The neutral Pb vacancy (next to 4 S and 2 Te) in Pb5S4Te [I4/m] (periodic cell with 30 atoms) was studied in PBEsol, where its calculated largest energy gap near the Fermi level equals 0.544 eV and its calculated E_LUMO − E_HOMO equals 0.000 eV.
The (100) surface of Zr3Ga2 [P4/mbm] (3.6 Å film) was studied in PBEsol, where its WF equals 3.88 eV.
A neutral Cu-on-Ni antisite in NiCu3 [Cmmm] (32-atom cell) was studied in PBE, where its DOS within ~0.4 eV of EF equals 0.506 states/eV per atom.
Within MACE-MPA-0 (machine-learned potential), SnGe [Fmmm] is found to have a volume per atom of 23.9 A^3/atom.
Within SCAN, V3NbO10 [Amm2] (remark: doubtful: it includes the strain energy of another functional's geometry) is found to have an E_f of -2.56 eV/atom.
Experimentally, ZrO2 (phase not stated) has an electron affinity of 2.5 eV. Within HSE06@PBE, ZrO2(100) surface [Pca21] (8.0 Å thin film) is found to have an E_vac − E_CBM of 2.77 eV.
Within PBE, Ti2N2O [Cmc21] is found to have a calculated bandgap of 2.07 eV.
Within PBE+D3, the (11-20) surface of LiCaAlF6 [P312] (7.5 Å film) is found to have an E_vac − E_CBM of 2.33 eV.
Bi at the Zn position in Li3Zn [Fm-3m] (1 of 8 replaced) was studied in optB88-vdW, where its ΔE_sub equals -1.53 eV.
LaNiPt4 [Cmmm] was studied in PBEsol, where its volume per atom equals 17.5 A^3/atom.
The (10-11) surface of α-Ga2O3 [R-3c] (6.3 Å film) was studied in PBE, where its average distance from each atom to its closest neighbor equals 1.894 Å, its vertical distance between the film's topmost and bottommost nuclei equals 4.562 Å and its minimum interatomic distance equals 1.864 Å.
The neutral Al vacancy in InAlP2 [P-4m2] (periodic cell with 32 atoms) was studied in PBEsol, where its average outward breathing displacement of the defect's nearest neighbours equals -0.181 Å and its maximum displacement of a host atom from its unrelaxed position equals 0.214 Å.
Within PET-OMat-S (machine-learned potential), TiRuV2O6 [R3] is found to have a volume per atom of 10.7 A^3/atom.
The (10-10) surface of SiGe5C6 [P31m] (4.8 Å film) was studied in PBEsol, where its IP equals 4.84 eV.
A two-dimensional (2D) nanosheet of MoReS2Se2 [Cm] (2L) was studied in PBE+D3(BJ), where its average distance from each atom to its closest neighbor equals 2.428 Å, its height difference Δz between the highest and lowest atoms equals 9.745 Å and its mean interlayer distance equals 6.257 Å.
C at the P position (next to 1 Al and 3 B) in Al3B2P5 [Cm] (1 of 15 replaced) was studied in PBE, where its ΔE_sub equals 2.76 eV.
When bulk CaCl2 (Pnnm) is measured, the band gap is 10.5 eV (single crystal, XPS and quantum yield). Within HSE06@PBE, a two-dimensional (2D) nanosheet of CaCl2 [R-3m] (5L) is found to have a calculated bandgap of 7.00 eV.
Experimentally, YAlO3 (P63/mmc) has a volume of 12.34 Å³/atom (diffraction). YAlO3 [R32] was studied in PBEsol, where its volume per atom equals 11.3 A^3/atom.
Within PBEsol, Na2MgCl4(100) surface [Pbam] (6.9 Å thin film) is found to have an IP of 6.92 eV.
bcc Sr(001) surface (21.0 Å thin film) was studied in r2SCAN, where its average distance from each atom to its closest neighbor equals 4.176 Å, its vertical distance between the film's topmost and bottommost nuclei equals 19.49 Å and its minimum interatomic distance equals 4.152 Å.
SnSiO4 [P21212] was studied in r2SCAN, where its volume per atom equals 9.7 A^3/atom.
Within PBEsol, SnGeSi4 [P-1] is found to have an E_f of 0.05 eV/atom.
Within PET-MAD-S 1.6 (machine-learned potential), wurtzite MgTe(10-10) surface (7.9 Å thin film) is found to have a surface formation energy of 0.33 J/m².
As measured, the (111) surface of W (Im-3m) has a work function of 4.39 eV (bcc, single crystal, (111) face). Within PBEsol, bcc W(111) surface (10.9 Å thin film) is found to have a WF of 4.25 eV.
In experiments on bulk SnSe2 (CdI2 type (C6), P-3m1), the smallest direct gap is 1.62 eV (direct transition, optical absorption). A sheet of 4H-SnSe2 [P63mc] (3 layers) was studied in LDA, where its calculated Eg^dir equals 0.630 eV.
SbTaS2Se2 [P-6m2] was studied in PBE+D3(BJ), where its E_f equals -0.39 eV/atom.
NaCrSe2 [R-3m] was studied in LDA, where its calculated bandgap equals 0.61 eV.
Tl2SeS [Ima2] was studied in r2SCAN, where its mean nearest-neighbour (NN) distance of sulfur for a coordination number of 2 equals 2.581 Å.
A neutral native C interstitial in Zr3C2 [R-3c] (periodic cell with 30 atoms) was studied in r2SCAN, where its maximum displacement of a host atom from its unrelaxed position equals 0.140 Å.
A sheet of 4H-NbSe2 [P-6m2] (1 layer) was studied in r²SCAN+D3(BJ), where its average distance from each atom to its closest neighbor equals 2.601 Å, its height difference Δz between the highest and lowest atoms equals 3.326 Å and its length of lattice vector a equals 3.464 Å.
A two-dimensional (2D) nanosheet of TiZrNTe2 was studied in r²SCAN+D3(BJ), where its DOS within ~0.4 eV of EF equals 0.414 states/eV per atom.
Within PBE, a neutral Li interstitial in MgZnO2 [Cm] (36-atom cell) is found to have a maximum displacement of a host atom from its unrelaxed position of 0.166 Å.